First-principles data

Pb4Cd2Se3S3 (space group Pmmm), 1 + 1 superlattice
functional: HSE
average volume per atom: 25.9 Å3/atom

Zr3Ti3Sn2 (space group P-3m1, no. 164), 2/2 superlattice
functional: GGA-PBEsol
power reflection coefficient at 589 nm: 53.71 %
index of refraction n for 589 nm light: 3.042
k (589 nm): 3.154
index of refraction n for 193 nm light: 1.462
k (193 nm): 2.509

Sr2MnZnO2Se2 (space group P3m1, no. 156)
functional: r²SCAN
power reflection coefficient at 589 nm: 16.48 %
index of refraction n for 589 nm light: 2.367
k (589 nm): 0.029
index of refraction n for 193 nm light: 2.303
k (193 nm): 1.347

Ti4In (space group Immm, no. 71)
functional: r²SCAN
cell length a: 3.069 angstrom
lattice constant b: 3.935 angstrom
c: 14.99 angstrom
volumetric mass density: 5.621 g/cm³
mean nearest-neighbour distance: 2.843 angstrom
average distance between Ti and its 12 nearest neighbours: 2.941 angstrom

WPt2Co (space group Ama2, no. 40)
functional: HISS
net magnetization: 0.52 Bohr magnetons per atom

ZrTa3AlSn (space group Aem2, no. 39), 1/1 superlattice
functional: DFT-LDA
density of states within about 0.4 eV of the Fermi energy: 0.657 states/eV per atom

Sr2La2LiCuS2Te4 (space group Amm2, no. 38), 1/1 superlattice
functional: GGA-PBEsol
directionally averaged hole effective mass (harmonic mean): 0.443 mₑ

YHf2C3 (space group P-3m1, no. 164)
functional: PET-OMat-S (machine-learned potential)
bulk modulus K: 188 GPa

Ta6FeRu (space group C2/m), 2 + 2 superlattice
functional: PET-OMat-S (machine-learned potential)
ΔE_f: -0.11 eV atom⁻¹

Ba2SrMgS4 (space group P2/m, no. 10)
functional: HSE
average distance between S and its 6 nearest neighbours: 3.022 angstrom

Ru3P2 (space group P-3m1)
functional: r²SCAN
cell length a: 3.791 angstrom
c: 5.526 angstrom
volumetric mass density: 8.815 g/cm³
mean nearest-neighbour distance: 2.319 angstrom
average distance between P and its 7 nearest neighbours: 2.398 angstrom

BaSrAu2As2 (space group P-3m1, no. 164), 1/1 superlattice
functional: AM05
Debye temperature derived from elastic moduli: 232.6 K

BeAl2Te4 (space group I-4, no. 82)
functional: r²SCAN
ΔE_f: -0.53 eV atom⁻¹

CrCoCuIn (space group P4/nmm), 1 + 1 superlattice
functional: PET-OMat-S (machine-learned potential)
bulk modulus K: 109 GPa

InGaP2 (space group Cmmm, no. 65), 3/3 superlattice
functional: HSE
volumetric mass density: 4.240 g/cm³
mean nearest-neighbour distance: 2.417 angstrom
cell length a: 9.702 angstrom
lattice constant b: 9.840 angstrom
c: 12.13 angstrom
average distance between In and its 4 nearest neighbours: 2.541 angstrom

UPS (space group P4/nmm, no. 129)
functional: GGA-PBEsol
ΔE_f: -1.20 eV atom⁻¹

Sc4RuCo (space group I422, no. 97)
functional: HSE
computed bandgap energy: 0.00 eV

La4Au3Ga (space group Pmm2, no. 25)
functional: HSE
computed bandgap energy: 0.00 eV

Mg2PN3 (space group Cmc21)
functional: r²SCAN
average volume per atom: 10.7 Å3/atom
measured: volume = 10.87 Å³/atom (diffraction)

Cr4Fe2AlGa (space group Pmmm, no. 47), 1/1 superlattice
functional: vdW-DF-C09
density of states within about 0.4 eV of the Fermi energy: 0.822 states/eV per atom

TiMnV4Mo2 (space group Pmmm, no. 47), 1/1 superlattice
functional: r²SCAN
volumetric mass density: 7.473 g/cm³
mean nearest-neighbour distance: 2.538 angstrom
cell length a: 3.012 angstrom
lattice constant b: 4.373 angstrom
c: 8.411 angstrom
average distance between Ti and its 14 nearest neighbours: 2.842 angstrom

Mg2ZnCdSSe3 (space group Cm, no. 8), 2/2 superlattice
functional: PET-OMAD-S (machine-learned potential)
ΔE_f: -0.95 eV atom⁻¹

Pd2CuNiIn4Bi2 (space group P3m1, no. 156), 1/1 superlattice
functional: AM05
remark: doubtful: it includes the strain energy of another functional's geometry
ΔE_f: -0.14 eV atom⁻¹

Tm2PdPtSb2 (space group P-4m2, no. 115), 1/1 superlattice
functional: GGA-PBEsol
average volume per atom: 23.1 Å3/atom

SmInTe2 (space group R-3m, no. 166)
functional: PBEsol+SOC
computed bandgap energy: 0.00 eV

delafossite CuCoO2 (space group R-3m)
functional: r²SCAN
ΔE_f: -1.14 eV atom⁻¹

NiPt2Zn (space group P4/mmm)
functional: GGA-PBEsol
density of states within about 0.4 eV of the Fermi energy: 0.944 states/eV per atom

Ti4Ni3Pt3 (space group Amm2, no. 38), 1/1 superlattice
functional: HSE
density of states within about 0.4 eV of the Fermi energy: 0.442 states/eV per atom

VTe2 (space group P-3m1, no. 164)
functional: r²SCAN+rVV10
density of states within about 0.4 eV of the Fermi energy: 0.707 states/eV per atom
spin polarization P close to the Fermi level: 71.98 %
highest spin moment of any atom: 1.641 μ_B
orbital magnetic moment of the most magnetic element: -0.051 μ_B

Ca2PtRhSi2 (space group P-4m2, no. 115), 1/1 superlattice
functional: LAK
computed bandgap energy: 0.00 eV

La2Pd2Ga4SiGe (space group Pmn21, no. 31), 2/2 superlattice
functional: r²SCAN
remark: doubtful: the cells may differ in a second way, such as a distortion that only some of them made, so their differences needn't come from the stated change
average distance between Ge and its 5 nearest neighbours: 2.579 angstrom

A15 Nb3Te
functional: N12
density of states within about 0.4 eV of the Fermi energy: 0.515 states/eV per atom